Calculated properties

HSE06 predicts that Sr2HgI4 in R-3m has a theoretical band gap of 4.1 eV.
HSE06 predicts that LiH6I in Immm has a theoretical band gap of 5.8 eV.
r2SCAN+rVV10 predicts that Rb2CeU2Se6 in C2/m has a theoretical band gap of 0.1 eV.
Measurements on CuInTe2 (I-42d) find a band gap of 0.95 eV. HSE06 predicts that CuAu-ordered copper indium ditelluride has a theoretical band gap of 0.9 eV.